First-principles data

| compound | space group | measured | method | result |
|---|---|---|---|---|
| CaCoZn11 | C2/m | - | r²SCAN | D(E$_{F}$) 0.35 per eV per atom |
| LaYZnIn | F$\bar{4}$3m | - | r²SCAN | formation energy from the elements -0.48 eV/atom |
| Hg$_{2}$Sb$_{2}$O$_{7}$ | Fd$\bar{3}$m | - | r²SCAN shifted to the HSE06 gap | α$_{dir}$(589 nm) 0.36 per μm; limiting efficiency of a 0.5-micrometre-thick solar cell based on the direct absorption spectrum 8.9 % |
| BiVO$_{3}$F | P2$_{1}$/c | - | r²SCAN+U | n(O 2p) per atom summed over filled states 4.9; mean energy of the filled oxygen 2p states measured from the valence band edge -3.66 eV; n(F 2p) per atom summed over filled states 5.6; mean energy of the filled fluorine 2p states measured from the valence band edge -5.26 eV |
| Ti$_{2}$Rh$_{5}$As | Pbam | - | r²SCAN | average volume per atom 14.0 Å^3/atom |
| C$_{9}$H$_{15}$NO$_{7}$S | P1 | volume = 8.82 Å³/atom (150 K, diffraction) | r²SCAN+rVV10 | average volume per atom 8.4 Å^3/atom |
| Au$_{3}$Al | C2/m | - | r²SCAN | Au–Al nearest-neighbor distance 2.61 Å |
| Nb$_{2}$Ir$_{2}$In | P4/mbm | - | r²SCAN | Nb-4d N(E$_{F}$) per eV per Nb atom 0.67; Ir-5d N(E$_{F}$) per eV per Ir atom 0.29; In-5s N(E$_{F}$) per eV per In atom 0.068; In-5p N(E$_{F}$) per eV per In atom 0.26 |
| Sc2IrAuC | P4/mmm | - | r²SCAN | free-carrier plasma frequency 4.00 eV; rms electron group velocity at E$_{F}$ 6.20 ×10⁵ m/s; resistivity–mean free path product (ρλ) 20.7 ×10⁻¹⁶ Ω m²; lowest plasma frequency ω$_{p}$ 3.58 eV; maximum plasma frequency 4.20 eV; ρλ along the most favorable axis 19.5 ×10⁻¹⁶ Ω m² |
| YZnAl$_{2}$ | Cmcm | - | r²SCAN | mean imaginary part of the interband dielectric function from 800 to 2500 nm 36 |
| AgFeCr$_{4}$Se$_{8}$ | F$\bar{4}$3m | - | r²SCAN | net magnetic moment μ 0.50 μB per atom |
| Ca$_{3}$Au$_{4}$Si$_{2}$ | C2/m | - | r²SCAN | reflectance at a wavelength of 450 nm 55 %; reflectance at a wavelength of 550 nm 60 %; reflectance at a wavelength of 633 nm 60 %; reflectance at a wavelength of 650 nm 60 % |
| Y$_{5}$InGa$_{2}$ | I4/mcm | - | r²SCAN | D(E$_{F}$) 0.59 per eV per atom |
| BaAu$_{2}$F$_{8}$ | I$\bar{4}$ | - | r²SCAN | shear elastic modulus 8.1 GPa; modulus of elasticity 21.8 GPa; lateral contraction ratio ν 0.35; density 6.31 g/cm^3; incompressibility K 22.7 GPa; Ranganathan–Ostoja-Starzewski anisotropy index 0.96 |
| Mg$_{14}$MnCu | P$\bar{6}$m2 | - | r²SCAN | net magnetic moment μ 0.25 μB per atom |
| CaCoPdGe$_{2}$ | I$\bar{4}$m2 | - | r²SCAN | C$_{11}$ 161 GPa; C$_{12}$ 42.8 GPa; C$_{13}$ 68.5 GPa; C$_{33}$ 157 GPa; C$_{44}$ 51.0 GPa; C$_{66}$ 44.2 GPa |
| PtGe | P6$_{3}$/mmc | - | r²SCAN | (ρλ)_max (worst transport axis) 11.6 ×10⁻¹⁶ Ω m² |
| Mn2FeGe3 | Cmmm | - | r²SCAN | D(E$_{F}$) 0.38 per eV per atom |
| FrCr(SeO4)2 | R-3 | - | r²SCAN+U | n(Cr 3d) per atom summed over filled states 4.0; mean energy of the filled chromium 3d states measured from the valence band edge -2.11 eV; n(Se 4p) per atom summed over filled states 1.4; mean energy of the filled selenium 4p states measured from the valence band edge -6.11 eV; n(O 2p) per atom summed over filled states 4.9; mean energy of the filled oxygen 2p states measured from the valence band edge -2.99 eV |
| AgMnO$_{3}$ | P4/mbm | - | HSE06 | computed energy band gap 0.51 eV |
| KMnPuCl$_{6}$ | P$\bar{3}$1c | - | r²SCAN+U | ΔE$_{hull}$ 23 meV per atom; density 3.31 g/cm^3 |
| SrCaMg2 | Fm-3m | - | r²SCAN | Ca–Mg nearest-neighbor distance 3.54 Å; Sr–Mg nearest-neighbor distance 3.54 Å |
| huntite-type PrGa$_{3}$(BO$_{3}$)$_{4}$ | - | - | r²SCAN | basal-plane hole effective mass 4.0 m0; hole mass parallel to the c-axis 16 m0 |
| Li3TeSe3Cl | R3m | - | r²SCAN+rVV10 | V$_{zz}$(Li) -0.03 ×10²¹ V/m²; asymmetry parameter η of the Li EFG tensor 0.64; Li quadrupolar coupling constant C$_{Q}$ (absolute value) 0.029 MHz; highest NQR transition frequency for Li 0.015 MHz; V$_{zz}$(Te) -36.0 ×10²¹ V/m²; asymmetry parameter η of the Te EFG tensor 0.00 |
| Ba$_{3}$Zn$_{4}$Ga$_{2}$ | C2/m | - | r²SCAN | shear elastic modulus 10.3 GPa; modulus of elasticity 28.0 GPa; lateral contraction ratio ν 0.37; density 5.24 g/cm^3; incompressibility K 34.9 GPa; Ranganathan–Ostoja-Starzewski anisotropy index 0.31 |
| Ti$_{6}$Fe$_{5}$Ir | Immm | - | r²SCAN | (ρλ)_max (worst transport axis) 18.6 ×10⁻¹⁶ Ω m²; spin polarisation of the current 65 % |
| YGa$_{2}$Sn | P4/mmm | - | r²SCAN | volume-normalised absorption cross-section of a small spherical particle in water over 400–700 nm 11 μm²/μm³; volume-normalised absorption cross-section of a small spherical particle in water over 700–1350 nm 3.3 μm²/μm³ |
| Na$_{3}$Ag$_{2}$HP$_{4}$O$_{14}$ | P$\bar{1}$ | - | r²SCAN | V$_{zz}$(Ag) -5.76 ×10²¹ V/m²; asymmetry parameter η of the Ag EFG tensor 0.61; V$_{zz}$(H) 0.52 ×10²¹ V/m²; asymmetry parameter η of the H EFG tensor 0.68; H quadrupolar coupling constant C$_{Q}$ (absolute value) 0.036 MHz; highest NQR transition frequency for H 0.033 MHz |
| Zr2Pd3Ag | P4mm | - | r²SCAN | Zr-4d N(E$_{F}$) per eV per Zr atom 0.46; Pd-4d N(E$_{F}$) per eV per Pd atom 0.080; Ag-4d N(E$_{F}$) per eV per Ag atom 0.020 |
| RbNiNpS$_{3}$ | P2$_{1}$/m | - | r²SCAN+rVV10 | n(Rb 4p) per atom summed over filled states 6.0; Rb 4p-band center vs. E$_{F}$ (occupied states) -11.38 eV; n(Ni 3d) per atom summed over filled states 8.7; Ni 3d-band center vs. E$_{F}$ (occupied states) -2.19 eV; n(Np 6d) per atom summed over filled states 2.3; n(Np 5f) per atom summed over filled states 4.0 |
| DyCdGa | P$\bar{6}$2m | - | r²SCAN | mean imaginary part of the interband dielectric function from 800 to 2500 nm 33 |
| La$_{4}$CoPd | C2/c | - | r²SCAN | average volume per atom 30.3 Å^3/atom |